First-principles data

According to GGA-PBE, tetragonal VTa2C3 in I4/mmm, no. 139 ((001) in-plane biaxial strain of +1.5%) has a cell volume per atom of 10.8 Å^3/atom.
At the r²SCAN+SOC level, cubic palladium in Fm-3m, no. 225 shows a calculated band gap of 0.00 eV. In the lab, Pd (Fm-3m) shows a band gap of 0 eV (a metal, no gap).
At the GGA-PBE level, tetragonal TiBa3O5 in I4/mcm, no. 140 (+1% biaxial strain in (110), no Poisson relaxation) shows a calculated band gap of 2.77 eV.
According to LDA (VWN), rhombohedral Nb3TaCN3 in R3m, no. 160 has a density of states within about 0.2 eV of the Fermi energy of 0.419 states/eV per atom.
According to r2SCAN meta-GGA, rosiaite-type strontium metaantimonate has a calculated minimum direct band gap of 4.022 eV.
According to r2SCAN meta-GGA, Mg2CdIn2SiO8 in Cm (+1.6% biaxial strain in the (001) plane) has a longest Si bond length in the first coordination shell of 1.814 Å and a lattice strain Δd/d0 of the (001) planes of -1.840 %.
At the DFT-LDA level, hexagonal VWSe2Te2 in P-6m2, no. 187 (same cell size and shape as WMoSe2Te2) shows a magnetic moment of 0.12 μB/atom.
At the GGA-PBEsol level, cubic cesium triiodogermanate in Pm-3m, no. 221 (remark: doubtful: the gap is so narrow that the bands may be inverted) shows a conduction-band effective mass of 0.06 m0.
At the GGA-PBEsol level, CoP3 in Im-3 (+0.75% biaxial strain in the (111) plane) shows a calculated band gap of 0.00 eV. In the lab, unstrained CoP3 (Im-3) shows an optical gap of 0.45 eV (at an unstated temperature).
At the GGA-PBE level, wurtzite gallium mononitride in P6_3mc, no. 186 ((0001) in-plane biaxial strain of +1.5%) shows a hole conductivity effective mass (directional harmonic mean) of 0.345 m0, an E_strained − E_unstrained of 6.401 meV/atom and a mean in-plane stress (negative in compression) of 5.653 GPa. When unstrained GaN (P63mc) is measured, the hole mass is 0.6 m_e (300 K).
According to SevenNet-0 (machine-learned potential), tetragonal PdRuMn6N2 in P4/mmm, no. 123 (remark: without LO-TO splitting) has a highest-frequency Γ mode without LO–TO splitting of 569 cm-1.
According to HSE06 hybrid DFT, a two-dimensional crystal of Sc2SeTe2 (uniaxial strain εyy = -1.2%, y in-plane and ⊥ shortest lattice vector) has a calculated band gap of 1.21 eV.
According to r2SCAN meta-GGA, trigonal Sc2GaN3 in P3m1, no. 156 has an E_form of -1.44 eV atom⁻¹.
According to rSCAN, orthorhombic ZrGe3O8 in C222, no. 21 (remark: doubtful: it includes the strain energy of another functional's geometry) has an E_form of -2.16 eV atom⁻¹.
According to GGA-PBE, monoclinic MoWV2Nb2 in C2/m, no. 12 (same cell size and shape as Zr2V2WMo) has an average distance from each atom to its closest neighbor of 2.784 Å and an average Nb-site bond length (16 nearest neighbors) of 3.141 Å.
At the GGA-PBE level, spinel Ni2ZnO4 ((111) in-plane biaxial strain of +1.2%) shows a cell volume per atom of 10.3 Å^3/atom.